First-principles data

compound, space group, case, experimental value, functional, remark, maximum zone-center phonon frequency (no LO-TO splitting) [cm^-1]
rhombohedral Al4V3C6, "R-3m, rhombohedral", -, -, SevenNet-l3i5 (machine-learned potential), without LO-TO splitting, 879
orthorhombic Sc4O, "Cmce, orthorhombic", -, -, MACE-MPA-0 (machine-learned potential), without LO-TO splitting, 382
Pb2Zn2SeTe3, P-4m2, -, -, MACE-MPA-0 (machine-learned potential), without LO-TO splitting, 168
trigonal Pt2Pb3, "P-3m1, trigonal", -, -, PET-OMat-S (machine-learned potential), without LO-TO splitting, 111
orthorhombic KMg3CdP3, "Pmm2, orthorhombic", -, -, PET-OMat-S (machine-learned potential), without LO-TO splitting, 345
hexagonal yttrium triiodide, "P63/m, hexagonal", in the unit cell of NpI3, -, PBEsol, without LO-TO splitting, 137
monoclinic Cu3PtZn, "C2/c, monoclinic", -, -, PBEsol, without LO-TO splitting, 245
monoclinic Mg4ZnCdSe6, "C2, monoclinic", -, -, MACE-MPA-0 (machine-learned potential), without LO-TO splitting, 265
trigonal Fe7Pd2, "P-3m1, trigonal", -, -, EAM (force field), without LO-TO splitting, 270
orthorhombic Ti2Ag3, "Cmcm, orthorhombic", -, -, PET-OMat-S (machine-learned potential), without LO-TO splitting, 211
hexagonal ZrPdGe, "P63mc, hexagonal", -, -, PBEsol, without LO-TO splitting, 234
rhombohedral HfSeH2, "R3m, rhombohedral", -, -, PBEsol, without LO-TO splitting, 1397
trigonal Pt2Pd3Si4, "P3m1, trigonal", -, -, PET-OMat-S (machine-learned potential), without LO-TO splitting, 368
rhombohedral SrBiFeSnO6, "R3, rhombohedral", -, -, PBEsol, not the ground state; without LO-TO splitting, 657
tetragonal Hf4FeZn, "P4/mmm, tetragonal", -, -, PBEsol, without LO-TO splitting, 184
tetragonal CaCrRh2, "P4/mmm, tetragonal", -, -, PET-OMat-S (machine-learned potential), without LO-TO splitting, 247
tetragonal Rh2Pt2Ni3Al7, "P4/mmm, tetragonal", -, -, MACE-MPA-0 (machine-learned potential), without LO-TO splitting, 355
SrPdAl3, I4mm, -, -, PET-OMat-S (machine-learned potential), without LO-TO splitting, 288
tetragonal Sr4Zr3O10, "I4/mmm, tetragonal", -, -, rigid-ion Morse (force field), without LO-TO splitting, 886
hexagonal VPd3, "P63/mmc, hexagonal", -, -, MEAM (force field), without LO-TO splitting, 258
rhombohedral AuInO2, "R-3m, rhombohedral", in the unit cell of AgInO2, -, LDA, without LO-TO splitting, 627
rock salt cadmium monoxide, -, +1.5% strain applied along the [001] axis, "unstrained CdO (rocksalt, Fm-3m): highest zone-centre phonon 262 cm⁻¹ (infrared measurements)", PBEsol, without LO-TO splitting, 272
orthorhombic CaLaPt2Si4, "Amm2, orthorhombic", -, -, PET-OMat-S (machine-learned potential), without LO-TO splitting, 372
Pt2PdFe3, P3m1, -, -, SevenNet-l3i5 (machine-learned potential), without LO-TO splitting, 286
monoclinic C12H6Se6, "C2/c, monoclinic", at a pressure of 6 GPa, -, rVV10, without LO-TO splitting, 3186
hexagonal Al4SnC2Se, "P-6m2, hexagonal", -, -, PET-OMat-S (machine-learned potential), without LO-TO splitting, 571
C23H11F5Te2S2, P-1, -, -, r2SCAN+D3(BJ), without LO-TO splitting, 3252
cubic CuHf, "Pm-3m, cubic", -, -, PBEsol, without LO-TO splitting, 148
monoclinic HfWO4, "C2/m, monoclinic", -, -, PET-OMat-S (machine-learned potential), without LO-TO splitting, 832
hexagonal La3CuHfS7, "P63, hexagonal", -, -, r²SCAN, doubtful: it relaxed to a cell whose proportions differ from the given one's by over 8%; without LO-TO splitting, 383
La2FeIn, P4/mmm, -, -, PET-OMat-S (machine-learned potential), doubtful: it relaxed to a cell whose proportions differ from the given one's by over 8%; without LO-TO splitting, 117
triclinic C5H10N10O2, "P-1, triclinic", -, -, r2SCAN+D3(BJ), without LO-TO splitting, 3243